Formula; Symmetry; experimental value; Functional; Result
zinc-blende Si₀.₅Ge₀.₅; -; -; MACE-MPA-0 (machine-learned potential); "shear modulus (Hill average) 42.90 GPa; Young's modulus (Hill average) 108.2 GPa; energy relative to the Imm2 structure 13.31 meV/atom"
carbon; Fd-3m, cubic; shear modulus = 535.7 GPa (295 K, Voigt-Reuss-Hill average of measured elastic constants), Young's modulus = 1000 GPa (diamond), C11 = 1076 GPa (diamond, single crystal, 298 K, adiabatic), C12 = 125 GPa (diamond, single crystal, 298 K, adiabatic), C44 = 576 GPa (diamond, 300 K); WC; "shear modulus (Hill average) 508.4 GPa; Young's modulus (Hill average) 1098 GPa; elastic constant C11 1021 GPa; elastic constant C12 141.8 GPa; elastic constant C44 560.0 GPa"